Simulation summary

perovskite GeMgO3 [Pnma], +3% uniaxial strain along [001]
functional: HSE06@PBE
calculated band gap Eg: 4.45 eV
expt.: unstrained GeMgO3 (Pbca): optical gap 5.68 eV (polycrystal, 295 K, diffuse reflectance)

CNTiV [P3m1]
functional: DFT-PBEsol
calculated band gap Eg: 0.00 eV